DFT results

ilmenite-type NiMnO<sub>3</sub> (space group R-3) by a Pourbaix diagram (r²SCAN+U, with tabulated energies of ions and oxides) → maximum percentage of non-O, non-H atoms lost to dissolution or gas evolution at pH 0 from 1.23 to 1.8 V 100 %, PBR based on oxygen-containing solid products at the largest decomposition driving force (pH 0, 1.23 to 1.8 V) 0.0, maximum Pourbaix decomposition energy at pH 0 from 1.23 to 1.8 V 0.30 eV/atom